Calculated properties

| compound | space group | case | lab value | method | remark | result |
|---|---|---|---|---|---|---|
| CdO(0001) slab | P63/mmc | 11.8 Å thick film | bulk CdO (Fm-3m): smallest direct gap = 2.28 eV (100 K, thermoreflectance) | HSE06 | - | computed smallest direct gap 1.596 eV |
| HfLaN3Nb | P21/m | - | - | HSE03 | - | computed band gap 0.00 eV |
| AlAu4GaLa2Zn2 | C222 | - | - | LDA | - | density of states within about 0.4 eV of the Fermi level 0.619 states/eV per atom |
| AgZn2InS4 | I-42m | Hg substituting for Zn, 1 in 10 | undoped Ag0.5In0.5ZnS2 (alloy): optical gap = 1.95 eV (solid solution of ZnS and AgInS2) | DD-r2SCANH | - | computed widest gap near the Fermi level 2.427 eV; computed gap between filled and empty levels 2.427 eV |
| N4ZnZr8 | P-1 | point defect V_Zr^{0} (site 2 of 2), calculated in a cell of 26 atoms | - | HSE06 | - | density of states within about 0.4 eV of the Fermi level 0.440 states/eV per atom |
| antarcticite (CaCl2H12O6) | - | point defect V_Cl^{0}, calculated in a cell of 42 atoms | - | HSE06 | - | computed widest gap near the Fermi level 4.489 eV; computed gap between filled and empty levels 0.437 eV; net spin moment of the cell 1 μB; largest spin moment on one atom 0.025 μB |
| AlLaO6W | P312 | - | - | PET-OMat-S (machine-learned potential) | - | shear modulus (Hill average) 54.62 GPa; Young's modulus (Hill average) 144.9 GPa; elastic constant C11 261.5 GPa; elastic constant C12 114.7 GPa; elastic constant C13 88.86 GPa; elastic constant C33 177.0 GPa |
| CdSbTl(010) slab | Pnma | 7.4 Å thick film | - | vdW-DF-C09 | doubtful: it includes the strain energy of another functional's geometry | surface energy 0.51 J/m² |
| Pt2AgS3 | P-3m1 | - | - | r2SCAN | - | bulk modulus 70 GPa |
| Sr7Ca3 | C2/m | Sc substituting for Sr (site 3 of 4), 7.14% Sc | - | PBEsol | - | density of states within about 0.4 eV of the Fermi level 1.495 states/eV per atom |
| AsCs2Na | P63/mmc | - | - | TASK | - | computed band gap 2.05 eV |
| Pb2Ti3O8 | C2/m | (110) surface, 16.0 Å film | - | LDA+U | - | electron affinity 3.00 eV |
| CdHgMg2SeTe3 | P1 | - | - | r2SCAN | - | volume 32.7 Å³ per atom |
| Co6W7 | R-3m | - | - | r2SCAN | - | volume 13.0 Å³ per atom |
| Cl2Cs2F4Rh | I4/mmm | point defect Cl_i^{0}, calculated in a cell of 36 atoms | - | HISS | doubtful | computed widest gap near the Fermi level 1.696 eV |
| GeSe2 | I-42d | point defect I_Se, 1 in every 32 substituted | - | HSE06 | - | substitution energy 1.30 eV |